DFT results

When Mo2Mn3Co (R-3m) is calculated with r²SCAN, the bulk modulus is 168 GPa.
When Ru (P63/mmc) is measured, the product of resistivity and mean free path is 5.06 10⁻¹⁶ Ω m² (film, by Fuchs' model, Fuchs-Sondheimer fit of resistivity against thickness). When rhombohedral Ru (R-3m, no. 166) is calculated with r²SCAN, the unscreened plasma frequency is 7.67 eV, the rms electron group velocity at E<sub>F</sub> is 6.08 ×10⁵ m/s, the figure of merit ρ<sub>0λ</sub> is 5.53 ×10⁻¹⁶ Ω m², the lowest free-carrier plasma energy is 5.28 eV, the maximum plasma energy ħω_p is 8.61 eV and the resistivity × MFP along the best axis is 4.55 ×10⁻¹⁶ Ω m².
We ran r2SCAN+U on triclinic Fe<sub>6</sub>Ti<sub>4</sub>O<sub>15</sub> (P-1, no. 2) and found that its average Bader volume of Fe is 8.8 Å³, its average Bader volume of Ti is 6.9 Å³ and its average Bader volume of O is 12.1 Å³.
When TiFe5 (Cmmm) is calculated with r²SCAN, the average Bader volume of Ti is 9.5 Å³ and the average Bader volume of Fe is 12.7 Å³.
When orthorhombic BaSrMgP<sub>2</sub> (Cmc2<sub>1</sub>, no. 36) is calculated with r2SCAN+rVV10 shifted to the HSE06 gap, the refractive index n along [100] at λ = 589 nm is 3.09, the refractive index for 589 nm light polarised parallel to the b-axis is 3.13 and the n<sub>c</sub>(589 nm) is 3.14.
When orthorhombic Y<sub>6</sub>Si<sub>5</sub> (Ibam, no. 72) is calculated with r²SCAN, the Y 4d contribution to N(E<sub>F</sub>) in states per eV per Y atom is 0.52 and the Si 3p contribution to N(E<sub>F</sub>) in states per eV per Si atom is 0.40.
When Y2AgGe2 (P4/mbm) is calculated with r²SCAN, the average partial charge on yttrium by Bader partitioning is 1.62 e, the average partial charge on silver by Bader partitioning is -0.72 e and the average partial charge on germanium by Bader partitioning is -1.26 e.
We ran r²SCAN on orthorhombic SrLaAuO<sub>3</sub> (Cmcm, no. 63) (remark: elastically unstable) and found that its ρ is 6.84 g/cc.
When trigonal Sc<sub>2</sub>ZrRu<sub>3</sub> (P-3m1, no. 164) is calculated with r²SCAN, the ε<sub>1</sub> at 633 nm is 8.0 and the imaginary part of the dielectric constant at a wavelength of 633 nm is 17.
We ran r²SCAN on orthorhombic NbAl<sub>2</sub> (Cmcm, no. 63) and found that its C<sub>abs</sub>/V of a small sphere in water (400–700 nm) is 13 μm²/μm³ and its C<sub>abs</sub>/V of a small sphere in water (700–1350 nm) is 5.3 μm²/μm³.
When Rb2N2Se (C2/c) is calculated with r2SCAN+rVV10 shifted to the HSE06 gap, the calculated absorption onset energy minus bandgap is 0.18 eV, the photon energy at which the direct absorption coefficient reaches 10 μm⁻¹ is 2.75 eV, the optical absorption coefficient for vertical transitions at a wavelength of 589 nm is 0.00 per μm and the photovoltaic efficiency limit of a 0.5 μm film from direct optical transitions is 8.2 %.
We ran r²SCAN on monoclinic TlY(CO<sub>3</sub>)<sub>2</sub> (C2/c, no. 15) and found that its m*<sub>h</sub> (10° off [101]) is 1.1 m_0, its hole effective mass along the b axis is 2.5 m_0 and its m*<sub>h</sub> (3° off [10−1]) is 15 m_0.
When orthorhombic TlLuMnSe<sub>3</sub> (Cmcm, no. 63) is calculated with r2SCAN+rVV10, the electron effective mass along [001] is 0.91 m_0, the electron m* (∥ b) is 2.4 m_0 and the effective electron mass in the a direction is 3.1 m_0.
When orthorhombic Ti<sub>3</sub>NbZn<sub>4</sub> (Pmmm, no. 47) is calculated with r²SCAN, the V<sub>zz</sub> at the Nb nucleus is 1.92 ×10²¹ V/m², the electric field gradient asymmetry η at the niobium nucleus is 0.28, the Nb NQCC (absolute value) is 14.8 MHz and the maximum niobium nuclear quadrupole resonance (NQR) frequency is 2.46 MHz.
We ran r2SCAN+rVV10 on AuSn3P (P21/m) and found that its minimum tin–phosphorus bond distance d<sub>min</sub> is 2.56 Å and its minimum gold–tin bond distance d<sub>min</sub> is 2.75 Å.
We ran r²SCAN on monoclinic Cs<sub>2</sub>LiPdF<sub>6</sub> (C2/m, no. 12) and found that its net magnetic moment μ is 0.1 μB per atom.
We ran r2SCAN+rVV10 on Rb6AlP3 (P21/m) and found that its average partial charge on rubidium by Bader partitioning is 0.71 e, its average partial charge on aluminum by Bader partitioning is 1.88 e and its average partial charge on phosphorus by Bader partitioning is -2.05 e.
We ran r²SCAN on antiperovskite Mn3AgN (Pm-3m) (remark: metallic, and in good metals electrons carry most of the heat) and found that its B/G is 1.50, its longitudinal speed of sound is 5.87 km s⁻¹, its transverse wave speed c<sub>T</sub> is 3.49 km s⁻¹, its average acoustic velocity is 3.86 km s⁻¹, its θ<sub>Debye</sub> is 489 K and its κ<sub>min</sub> is 1.3 W/mK.
When orthorhombic BaLaBiO<sub>4</sub> (Imma, no. 74) is calculated with r²SCAN, the dE_g/dP is 7.8 meV/GPa, the calculated change in band gap per unit volumetric strain is -0.74 eV, the calculated logarithmic volume derivative of the minimum direct bandgap is -1.60 eV and the inverse volume compressibility is 94.6 GPa.
We ran r²SCAN on tetragonal La<sub>5</sub>Au (P4/mmm, no. 123) and found that its electronic density of states N(E<sub>F</sub>) with SO coupling is 1.11 per eV per atom.
When SrPt2Zn2 (I4/mmm) is calculated with r²SCAN, the electronic density of states N(E<sub>F</sub>) with SO coupling is 0.26 per eV per atom.
When CoCr3(PO4)4 (Pm) is calculated with r2SCAN+U, the modulus of rigidity (G) is 67.0 GPa, the Young's modulus of elasticity is 159 GPa, the Poisson's coefficient ν is 0.18, the ρ is 3.81 g/cc, the inverse volume compressibility is 83.5 GPa and the universal elastic anisotropy (A<sub>U</sub>) is 0.11.
We ran r2SCAN+rVV10 on the 119Sn Mössbauer spectrum of NaInSn2I6 (R3) and found that its site-averaged isomer shift δ<sub>IS</sub> (CaSnO<sub>3</sub> or SnO<sub>2</sub> reference) is 3.95 mm/s.
When triclinic BaAgPb<sub>2</sub>F<sub>8</sub> (P-1, no. 2) is calculated with r²SCAN, the Néel temperature is 4.1 K, the molecular-field ordering temperature is 6.7 K, the Curie-Weiss temperature θ<sub>CW</sub> is -2.3 K, the magnon bandwidth is 4.6 meV, the maximum magnon velocity v<sub>max</sub> is 2.0 km s⁻¹ and the minimum spin-wave velocity is 0.98 km s⁻¹.